DFT results

When ordered In₀.₂₅Al₀.₇₅P₀.₅As₀.₅ (No. 160) is calculated with DFT (LDA), the atomic volume is 22.3 Å3/atom.
We ran DFT-PBEsol on TaRu₃Ga₂ (No. 123) and found that its atomic volume is 14.1 Å3/atom.
We ran DFT-PBEsol on CuGa₂AsS₂ (No. 119) and found that its atomic volume is 19.7 Å3/atom.
We ran AM05 on 2H-YCuO2 (P63/mmc) and found that its atomic volume is 15.2 Å3/atom.
We ran PET-OMAD-S (machine-learned potential) on MgZn₅S₅Se (No. 8) and found that its atomic volume is 20.2 Å3/atom.
We ran EAM (force field) on TaMo₈ (No. 139) and found that its atomic volume is 15.8 Å3/atom.
When Ge (No. 139) is calculated with GFN1-xTB (tight binding), the atomic volume is 25.5 Å3/atom. Experiment gives Ge (Fd-3m) a volume of 22.63 Å³/atom (298 K, diffraction).
We ran DFT (LDA) on RbBiTe₂ (No. 166) and found that its atomic volume is 36.2 Å3/atom.
When SnGe₅ (No. 44) (+4.5% biaxial strain parallel to (010)) is calculated with hybrid DFT (HSE06), the atomic volume is 26.7 Å3/atom.
When chalcostibite CuSbS₂ (No. 62) (uniaxial strain ∥ [010]: -2.4%) is calculated with MACE-MPA-0 (machine-learned potential), the atomic volume is 21.2 Å3/atom. Experimentally, unstrained CuSbS2 (Pnma) has a volume of 20.70 Å³/atom (diffraction).
When In₄Sb₃Bi (No. 215) (+1.5% biaxial strain parallel to (001)) is calculated with MACE-MPA-0 (machine-learned potential), the atomic volume is 37.2 Å3/atom.
When K₂HgSiSe₄ (No. 121) (uniaxial strain ∥ [001]: +2.4%) is calculated with PET-MAD-S 1.6 (machine-learned potential), the atomic volume is 28.0 Å3/atom.